| Crystal | Space group | Functional | Result | observed |
|---|---|---|---|---|
| BiSrS2F | P4/nmm | GW (G0W0@r2SCAN) | computed electronic band gap 1.41 eV | band gap 1.07 eV (tetragonal layered, powder, optical absorption) |
| RuMo2Si | Immm | DFT-r2SCAN | DOS at the Fermi level 0.52 per eV per atom | - |